Within DFT-LDA, ordered Ga₀.₅Al₀.₅As (Pmn2₁, orthorhombic) (remark: doubtful: it includes the strain energy of another functional's geometry) is found to have a formation energy per atom of -0.39 eV atom⁻¹.
Ge₂HfO₈Sn (Cmm2, orthorhombic) was studied in HSE06 hybrid DFT, where its theoretical width of the largest electronic gap close to EF equals 3.693 eV and its theoretical energy gap between occupied and unoccupied states equals 3.693 eV.
Within GGA-PBE, the (11-20) face of AgCuI₂ (P3m1, trigonal) (film thickness 6.5 Å) is found to have an ionization potential of 5.33 eV.
Within GGA-PBE, the (010) surface of YSc2N3 (Immm) (4.6 Å film) (remark: doubtful: it includes the strain energy of another functional's geometry) is found to have a surface formation energy of 0.96 J/m^2.
In experiments on BiI (C2/m), the band gap is 0.14 eV (ARPES on cleaved). Te_I (site 2 of 2) in β-bismuth monoiodide (1 out of 12) was studied in r2SCAN+D3(BJ) (remark: doubtful: the moment doesn't fit the electron count, so bands are partly filled on this k-mesh), where its theoretical width of the largest electronic gap close to EF equals 0.673 eV and its theoretical energy gap between occupied and unoccupied states equals 0.000 eV.
Within DFT-LDA, W_Al⁰ (next to 8 Al and 4 W) in Al₅CuMoW (P4/mmm, tetragonal) (32-atom supercell) is found to have a density of states within about 0.4 eV of the Fermi energy of 0.284 states/eV per atom.
Within GGA-PBEsol, the (11-20) face of GeSSnTe (R3m, rhombohedral) (film thickness 4.1 Å) is found to have an ionization potential of 4.85 eV.
V_As⁰ (next to 2 Ga and 2 In) in As₃GaIn₃P (Amm2, orthorhombic) (32-atom supercell) was studied in DFT-LDA (remark: doubtful), where its total magnetic moment per cell equals 0.318 Bohr magnetons and its highest spin magnetic moment among all atomic sites equals 0.030 Bohr magnetons.